Simulation summary

When SiSe$_2$ (silicon(IV) selenide) (C2/c) is calculated with r2SCAN, the V/N is 26.1 Å³ per atom. Measurements on SiSe2 (Ibam) find a volume of 28.28 Å³/atom (diffraction).
When CuPo (F-43m) is calculated with r2SCAN, the V/N is 27.6 Å³ per atom.
We ran OFR2 on L12-ordered AgCu$_3$ and found that its V/N is 12.7 Å³ per atom.
We ran r2SCAN on Ti$_7$Sn (I4/mmm) (remark: doubtful) and found that its V/N is 17.8 Å³ per atom.
We ran HSE06 on LiAuSe (Cmcm) and found that its V/N is 25.2 Å³ per atom.
We ran LDA on Sc$_2$AsTe (R-3m) (+1% strain applied along the [11-20] axis) and found that its V/N is 21.5 Å³ per atom.
We ran PET-OMat-S (machine-learned potential) on CaInSn (P63/mmc) (at 1 GPa) and found that its V/N is 27.2 Å³ per atom.
We ran r2SCAN on CdH$_{12}$TeO$_9$ (R3) (P = 3 GPa) and found that its V/N is 8.8 Å³ per atom.
When ThCr2Si2-type BaRh$_2$As$_2$ (+2% strain applied along the [001] axis) is calculated with PBEsol, the V/N is 20.9 Å³ per atom.
We ran PBEsol on AgSbS$_2$ (silver antimony disulfide) (R-3m) and found that its V/N is 20.3 Å³ per atom. When AgSbS2 (C2/c) is measured, the volume is 23.17 Å³/atom (diffraction).
We ran r2SCAN on Cs$_4$Au$_2$SbP (Amm2) and found that its V/N is 39.0 Å³ per atom.
When CdZn3Se3Te (Imm2) is calculated with Stillinger-Weber (force field), the V/N is 25.4 Å³ per atom.
We ran GFN1-xTB (tight binding) on In$_5$AlP$_5$Sb (Pmm2) (+2% strain applied along the [100] axis) and found that its V/N is 26.6 Å³ per atom.
We ran HSE06 on HfSb (P2$_1$3) and found that its V/N is 22.0 Å³ per atom.
We ran LDA on Nb$_2$Sn (I4/mmm) and found that its V/N is 18.2 Å³ per atom.
We ran r2SCAN on HgIrF6 (R-3) and found that its V/N is 14.3 Å³ per atom.
When MgCu$_3$S$_2$TeSe (Pm) is calculated with PET-OMat-S (machine-learned potential), the V/N is 21.5 Å³ per atom.
When Sr$_2$PdH$_4$ (I4/mmm) is calculated with PET-MAD-S 1.6 (machine-learned potential), the V/N is 14.8 Å³ per atom.
We ran PBEsol on Sc$_8$Co$_4$SnSb$_3$ (Cm) and found that its V/N is 18.5 Å³ per atom.
We ran LDA on V$_7$Ru (Im-3m) and found that its V/N is 12.6 Å³ per atom.
We ran PBEsol on Zr4Ti2MoBi (Amm2) and found that its V/N is 20.1 Å³ per atom.
We ran PBEsol on Zn$_3$PrBi$_2$ (P-3m1) (+3.6% isotropic strain within the (0001) plane) and found that its V/N is 23.5 Å³ per atom.
We ran r2SCAN on Ba$_2$AuO$_2$F (R-3m) and found that its V/N is 22.3 Å³ per atom.
When MgHfRh4Zn2 (P4/mmm) (P4/mmm order with 100% unlike pairs) is calculated with MACE-MPA-0 (machine-learned potential), the V/N is 14.9 Å³ per atom.